Simulation summary

Task: estimate the MACE-MPA-0 (machine-learned potential) result for Rh2CoPtAl4 (Cmmm).
Answer: volume 13.3 Å³ per atom

Task: estimate the PBE+U result for trigonal CoLiCs2F6 (P-3m1).
Answer: volume 17.9 Å³ per atom

Task: estimate the GFN1-xTB (tight binding) result for W (Fm-3m).
Answer: volume 16.9 Å³ per atom
In the lab, W (Im-3m) shows a volume of 15.85 Å³/atom (298 K, diffraction).

Task: estimate the PBEsol result for MgZn3O4 (I-42m).
Answer: volume 11.8 Å³ per atom

Q: What does r2SCAN give for rock-salt PbSe (Fm-3m)?
A: The volume is 29.5 Å³ per atom.
Experiment gives it a volume of 28.45 Å³/atom (120 K, diffraction).

Task: estimate the LDA result for monoclinic ZnMg2S2Se (Cm).
Answer: volume 21.9 Å³ per atom

Task: estimate the LDA result for orthorhombic Zn3MgS4 (Pmm2) (+3% (001) biaxial strain).
Answer: volume 20.1 Å³ per atom

Q: What does PET-OMAD-S (machine-learned potential) give for rhombohedral Pb2TeS (R-3m)?
A: The volume is 29.4 Å³ per atom.

Q: What does rVV10 give for tetragonal Au5HCl4 (I4/mmm)?
A: The volume is 24.3 Å³ per atom.

Task: estimate the PET-OMat-S (machine-learned potential) result for monoclinic NiCo5Ru (Cm) (+2.4% [010] uniaxial strain).
Answer: volume 11.4 Å³ per atom

Task: estimate the EAM (force field) result for orthorhombic AlCu3Ag4 (Pmm2) (+3% (100) biaxial strain).
Answer: volume 15.9 Å³ per atom

Task: estimate the AM05 result for tetragonal Lu2LiNaO4 (I-4m2).
Answer: volume 12.3 Å³ per atom

Q: What does CHGNet 0.3.0+D3(BJ) (machine-learned potential) give for trigonal SnGa2CdO6 (P-3m1) (-2% (0001) biaxial strain)?
A: The volume is 12.3 Å³ per atom.

Q: What does PBEsol give for monoclinic Mg2GeO2Se2 (Cm) (-4.5% [010] uniaxial strain)?
A: The volume is 19.2 Å³ per atom.

Q: What does MS2 give for RhAgCuAl (F-43m)?
A: The volume is 13.9 Å³ per atom.

Q: What does r2SCAN give for NiCrO4 (Cmcm) (-0.5% uniaxial strain along [100])?
A: The volume is 11.3 Å³ per atom.
In experiments on unstrained NiCrO4 (Cmcm), the volume is 11.57 Å³/atom (diffraction).

Task: estimate the r2SCAN result for monoclinic Ge4HfSnO8 (P2/m).
Answer: volume 14.4 Å³ per atom

Q: What does SevenNet-l3i5 (machine-learned potential) give for orthorhombic Si2GeSn (Pmm2)?
A: The volume is 24.5 Å³ per atom.

Task: estimate the EAM (force field) result for tetragonal CuAl (P4/mmm).
Answer: volume 14.4 Å³ per atom
In the lab, CuAl (C2/m) shows a volume of 14.03 Å³/atom (diffraction).

Q: What does r2SCAN give for orthorhombic In2Pd9Au (Cmmm) (at a pressure of 6 GPa)?
A: The volume is 15.4 Å³ per atom.

Q: What does PBEsol give for tetragonal Ni3Pt2Fe (P4/mmm) (-1% (001) biaxial strain)?
A: The volume is 12.2 Å³ per atom.

Task: estimate the PBEsol result for tetragonal MnZnO3 (I4/mcm).
Answer: volume 9.4 Å³ per atom

Task: estimate the RPBE result for CdMgSSe (P3m1).
Answer: volume 27.8 Å³ per atom

Task: estimate the PBE result for rhombohedral NaKSb2O6 (R3).
Answer: volume 15.2 Å³ per atom

Q: What does PBEsol give for Y7AlN8 (Cm)?
A: The volume is 16.0 Å³ per atom.

Task: estimate the r2SCAN result for Ti3C2Ge MAX phase.
Answer: volume 12.3 Å³ per atom

Task: estimate the SevenNet-l3i5 (machine-learned potential) result for tetragonal Ti2ZrPb3O9 (P4mm) (+0.75% (001) biaxial strain).
Answer: volume 14.4 Å³ per atom

Task: estimate the r2SCAN result for LiNb2O5 (Cmmm).
Answer: volume 12.1 Å³ per atom

Task: estimate the vdW-DF2 result for monoclinic InSn (C2/m).
Answer: volume 34.2 Å³ per atom

Q: What does PBEsol give for trigonal ZnHgTe2 (P3m1)?
A: The volume is 31.2 Å³ per atom.

Task: estimate the rev-vdW-DF2 result for beta-Pb3P2O8 (R-3m) (+1% (11-20) biaxial strain).
Answer: volume 13.7 Å³ per atom
Measurements on unstrained Pb3P2O8 (C2/c) find a volume of 15.05 Å³/atom (diffraction).

Task: estimate the PBE+D3(BJ) result for tetragonal Sn3C2Ge (I-4m2) (-1% [110] uniaxial strain).
Answer: volume 19.7 Å³ per atom